Q: What does r²SCAN give for LaCoRh in Imma (remark: not the ground state)?
A: The volume is 18.0 Å³/atom.

Q: What does PBEsol give for IrIn6 in P4/mmm (-2% isotropic strain within the (001) plane)?
A: The volume is 23.3 Å³/atom.

Task: estimate the PBEsol result for ScCu2Si2 in Fmmm.
Answer: volume 14.3 Å³/atom

Q: What does SOGGA give for Mg2Pb2SnS5 in R3m (at 4 GPa)?
A: The volume is 20.6 Å³/atom.

Task: estimate the PBEsol result for K3TeH in Pm-3m.
Answer: volume 29.5 Å³/atom

Q: What does MS2 give for ZrAuGa in F-43m?
A: The volume is 20.1 Å³/atom.

Task: estimate the r²SCAN result for Au2In in Fd-3m.
Answer: volume 20.3 Å³/atom

Task: estimate the PBEsol result for ordered Sn0.5Ge0.5 in Imm2.
Answer: volume 28.5 Å³/atom

Task: estimate the HSE06 result for BaPdGe3 in I4mm (at 2 GPa).
Answer: volume 21.1 Å³/atom

Task: estimate the HSE06+D3(BJ) result for CdSbO2F in P21/m.
Answer: volume 15.1 Å³/atom

Q: What does LDA give for ordered KAl0.5Ga0.5Te2 in I-42m?
A: The volume is 29.8 Å³/atom.

Q: What does PET-MAD-S 1.6 (machine-learned potential) give for Cs5H3F2 in C2/m (+1.2% biaxial strain in the (001) plane)?
A: The volume is 30.2 Å³/atom.

Q: What does PET-OMat-S (machine-learned potential) give for ordered Ge0.375Si0.625 in P-4m2 (+2.4% isotropic strain within the (110) plane)?
A: The volume is 22.2 Å³/atom.

Task: estimate the MS1 result for InAlB2N4 in Pm (-0.75% uniaxial strain along [001]).
Answer: volume 9.0 Å³/atom

Q: What does PBEsol give for Bi2InTe3SeCl in Cm?
A: The volume is 30.2 Å³/atom.

Task: estimate the r²SCAN result for TaRu3 in P63/mmc.
Answer: volume 14.5 Å³/atom

Task: estimate the HSE06 result for SrMgAl4 in P6/mmm (uniaxially strained by -2% along [11-20]).
Answer: volume 22.2 Å³/atom

Task: estimate the PBEsol result for PtAuAl2 in Fm-3m.
Answer: volume 15.0 Å³/atom

Task: estimate the r2SCAN+D3(BJ) result for GaClBrI in P21/m.
Answer: volume 35.6 Å³/atom

Q: What does CAM-B3LYP give for ordered In0.75Ga0.25P0.5As0.5 in Amm2?
A: The volume is 25.4 Å³/atom.

Task: estimate the SevenNet-l3i5 (machine-learned potential) result for CdInNO in Pmc21.
Answer: volume 16.7 Å³/atom

Q: What does r²SCAN give for ZrSnO4 in P212121?
A: The volume is 11.1 Å³/atom.

Q: What does PET-OMAD-S (machine-learned potential) give for In2GaBP4 in Pmm2?
A: The volume is 20.0 Å³/atom.

Task: estimate the GFN1-xTB (tight binding) result for In2Al5P3As4 in R3m (uniaxially strained by -3% along [0001]).
Answer: volume 22.5 Å³/atom

Task: estimate the LDA result for ordered HfSnSe0.5S0.5 in P4mm.
Answer: volume 19.9 Å³/atom

Task: estimate the PET-MAD-S 1.6 (machine-learned potential) result for SrLaPSe in R3m (+0.8% isotropic strain within the (0001) plane).
Answer: volume 29.7 Å³/atom

Q: What does vdW-DF-cx give for SrTiO3 in R-3 (+1.5% isotropic strain within the (10-10) plane)?
A: The volume is 13.4 Å³/atom.
As measured, unstrained SrTiO3 (Pm-3m) has a volume of 11.91 Å³/atom (diffraction).

Q: What does r²SCAN give for CsKAgAs in Ama2?
A: The volume is 33.9 Å³/atom.

Q: What does MACE-MPA-0 (machine-learned potential) give for BaMgAu2Si2 in P-3m1?
A: The volume is 21.9 Å³/atom.

Q: What does PBEsol give for B19 TiPd in Pmma (+2.4% isotropic strain within the (100) plane)?
A: The volume is 15.4 Å³/atom.
In the lab, unstrained TiPd (Pm-3m) shows a volume of 16.08 Å³/atom (diffraction).

Task: estimate the r²SCAN result for FrTlIBr in P2/m.
Answer: volume 48.6 Å³/atom

Q: What does PET-OMat-S (machine-learned potential) give for ordered CdSiP1.5Sb0.5 in C2?
A: The volume is 23.8 Å³/atom.